zirconium monosilicide (ZrSi) (P63/mmc), +1.6% biaxial strain in the (0001) plane
functional: DFT (PBEsol)
atomic volume: 20 Å³ per atom
experimental value: unstrained ZrSi (Cmcm): volume 17.49 Å³/atom (diffraction)

In2Cu (Fm-3m)
functional: PET-OMat-S (machine-learned potential)
atomic volume: 22 Å³ per atom

ordered Ge0.5Si0.5O2 (Cc), -1.6% biaxial strain in the (001) plane
functional: DFT (PBE)
electron effective mass: 0.55 m₀

Mg5In2 (C2/m), +2% biaxial strain in the (100) plane
functional: DFT (PBEsol)
calculated Eg: 0.0 eV